Calculated properties

According to optB86b-vdW, indium sulfide (In6S7) (P21/m) has a volume of 23.1 Å^3/atom. When it is measured, the volume is 22.86 Å³/atom (diffraction).
According to AM05, helvine (Be3Mn4Si3O12S) has a volume of 12.2 Å^3/atom. In the lab, it shows a volume of 12.14 Å³/atom (diffraction).